First-principles data

Compound  Symmetry  System  Theory  Cell volume per atom [Å3/atom]  observed
monoclinic MgCd2Te3  Cc  -  rev-vdW-DF2  34.8  -
beta-MoB  Cmcm  -  r²SCAN  10.3  MoB (I41/amd): volume = 10.23 Å³/atom (diffraction)
CuHg8Zn7O16  P-1  -  r²SCANh  13.1  -
cubic Y8Ni8RuBi7  F-43m  -  r²SCAN  22.1  -
hexagonal Mg3PtAl3Ge2  P-62m  -  r²SCAN  17.5  -
FeB-type HfSi  -  -  r²SCAN  16.9  volume = 16.97 Å³/atom (diffraction)
tetragonal MgGeP2  I-42d  -  HSE06  22.0  -
Cu12As4S13  I-43m  -  r²SCAN+rVV10  17.7  volume = 18.24 Å³/atom (diffraction)
monoclinic Y4Mg3Pt2  P2/m  -  r²SCAN  25.3  -
ZrSe  P4/nmm  -  r²SCAN  20.9  -
orthorhombic La2Pd3Au4  Cmcm  -  r²SCAN  19.9  -
triclinic Ca7CrV8O16  P1  -  HSE06  11.4  -
tetragonal Sr5Au2O8  I4/mmm  -  r²SCAN+rVV10  14.8  Sr5Au2O8 (F222): volume = 14.97 Å³/atom (diffraction)
TaWB  Cmcm  -  r²SCAN  12.9  -
hexagonal InS  P6_3/mmc  -  r²SCAN+rVV10  26.4  InS (Pnnm): volume = 23.29 Å³/atom (diffraction)
Zr36Ga12CO12  Pmm2  no spin  r²SCAN  16.8  -
orthorhombic ThCu5Al7  Imm2  -  r²SCAN  15.1  -
cubic GdCu4In  F-43m  -  r²SCAN  15.6  -
triclinic Zn12Ge5O21(SO3)  P1  -  r²SCANh  13.0  -
monoclinic Ba2AuZn3  Cm  -  r²SCAN  25.9  -
Ag2Al2Se3S  C2  -  r²SCAN  23.7  -
rhombohedral ZnTi6N4  R-3m  -  r²SCAN  11.5  -
Nb3S2  I4/mmm  -  optB86b-vdW  17.1  -
trigonal V18Cr18Al18C17  P-3m1  no spin  r²SCAN  11.4  -